* GeBi2Te4 (R3m): PET-MAD-S 1.6 (machine-learned potential) (remark: doubtful: it includes the strain energy of another functional's geometry) formation energy -0.19 eV/atom [lab value: GeBi2Te4 (alloy, R-3m): formation enthalpy -0.1688 eV/atom (quantitative DTA)]